- ordered In0.6Al0.4Sb(11-20) surface in #160, 4.5 Å film: HSE06 calculated lowest direct bandgap 1.945 eV
- CsCl-type potassium fluoride(110) surface, 11.2 Å film: r2SCAN (remark: doubtful) calculated lowest direct bandgap 5.487 eV; vs experimental value: bulk KF (Fm-3m): optical gap = 9.8 eV (lowest absorption peak)
- cesium metavanadate(010) surface in #57, 18.2 Å film: HSEsol calculated lowest direct bandgap 4.463 eV
- HfSnPtSe6 in #146, ultrathin sheet, 3 layers: HSE06+D3(BJ) calculated lowest direct bandgap 1.844 eV, harmonic average of the effective mass of holes over crystal directions 0.383 m0